formula & symmetry & system & functional & remark & result & observed \\
\hline
EuPt2C2 & Fddd & - & PBE+U & - & largest local magnetic moment (spin contribution) 6.690 μ_B & - \\
AgNiF4 & Cmmm & - & DFT (PBE) & - & largest local magnetic moment (spin contribution) 1.003 μ_B & - \\
SnCoAg2O4 & #12 & ferromagnetic (001) sheets with alternating magnetization & HSE03 & - & largest local magnetic moment (spin contribution) 2.627 μ_B & - \\
TiZnGd2O6 & #14 & - & PBE+U & - & largest local magnetic moment (spin contribution) 6.840 μ_B & - \\
Al4Pt13Eu6 & #229 & - & PBE+U & - & largest local magnetic moment (spin contribution) 6.690 μ_B & - \\
Mn2IrBa3O9 & #160 & biaxially strained by -4.5% in the (0001) plane, cell otherwise fixed & DFT (PBEsol) & - & largest local magnetic moment (spin contribution) 2.107 μ_B; strain energy E_s 55.01 meV atom⁻¹; avg. in-plane stress (+ = tension) -16.69 GPa & - \\
Cr2TeO6 & P42/mnm & +1.5% biaxial strain in the (001) plane & DFT (r2SCAN) & not the ground state & largest local magnetic moment (spin contribution) 2.712 μ_B & unstrained Cr2TeO6 (P42/mnm): ordered moment 2.45 μB (powder, for Cr, 4.2 K, neutron diffraction) \\
CrCuS2 & #160 & +2% isotropic strain within the (0001) plane & hybrid DFT (HSE06) & - & largest local magnetic moment (spin contribution) 3.082 μ_B & unstrained CrCuS2 (R3m): ordered moment 2.37 μB (for Cr, by neutron diffraction) \\